DFT results

At the vdW-DF3-opt2 level, Rb2Ag2SeTe in P-6m2 (-1% biaxial strain in the (10-10) plane) shows a volume of 31 Å^3/atom.
According to SG4, Ag2CdGeSeTe3 in Cm, no. 8 (+1% [100] uniaxial strain) has a volume of 30 Å^3/atom.
According to r2SCAN, KCaAt3 in P63/mmc, no. 194 has a volume of 49 Å^3/atom.
According to PBEsol, Ti4CN3 in Pmmm, no. 47 has a volume of 9 Å^3/atom.
According to HSE06, MoIrSi in Imma, no. 74 has a volume of 14 Å^3/atom.
According to r2SCAN+rVV10, Zr3S5Te in P3m1 has a volume of 24 Å^3/atom.
At the MACE-MPA-0 (machine-learned potential) level, AgGaTe2 in I-42d (-1.5% uniaxial strain along [110]) shows a volume of 32 Å^3/atom. In experiments on unstrained AgGaTe2 (I-42d), the volume is 29.51 Å³/atom (diffraction).
According to MACE-MPA-0 (machine-learned potential), CdSb2 in I4122, no. 98 has a volume of 34 Å^3/atom.
At the PBEsol+D3 level, CN2OS2 in P212121 (at 1 GPa) (remark: doubtful: it relaxed to a cell whose proportions differ from the given one's by over 8%) shows a volume of 14 Å^3/atom.
According to HSE06, SrMgAgSn2 in F222, no. 22 has a volume of 27 Å^3/atom.
At the r2SCAN level, InSnBi in F-43m, no. 216 shows a volume of 34 Å^3/atom.
At the PBEsol level, Mg2CuGaTe4 in I-42m shows a volume of 30 Å^3/atom.
According to BLYP, GaB2NAs2 in P3m1 has a volume of 14 Å^3/atom.
At the r2SCAN level, Y2Fe2CSi2 in C2/m (at 1.5 GPa) shows a volume of 15 Å^3/atom.
According to LC-ωPBE, Sc2O2Se in P-3m1, no. 164 has a volume of 14 Å^3/atom.
According to optB88-vdW, Hf3S3SeTe2 in P31m, no. 157 has a volume of 26 Å^3/atom.
At the PET-OMat-S (machine-learned potential) level, AlScGa in P63/mmc shows a volume of 18 Å^3/atom.
According to r2SCAN, AgCuFe2O4 in P-6m2, no. 187 (remark: doubtful: it relaxed to a cell whose proportions differ from the given one's by over 8%) has a volume of 12 Å^3/atom.
At the vdW-DF2 level, Si3C in R3m, no. 160 shows a volume of 16 Å^3/atom.
At the r2SCAN level, FrRbK2OI2 in I4mm, no. 107 shows a volume of 40 Å^3/atom.
According to PBEsol+D3, MgBeSi2As4 in I-4, no. 82 has a volume of 21 Å^3/atom.
At the PBEsol level, CeFe2Si2 in I4/mmm, no. 139 shows a volume of 15 Å^3/atom.
At the r2SCAN level, Ca2FeCo3Si2P2 in C2, no. 5 ((001)-plane biaxial strain: -1.2%) shows a volume of 14 Å^3/atom.
At the PBE0 level, MgGa2SnAs4 in I-42m, no. 121 shows a volume of 25 Å^3/atom.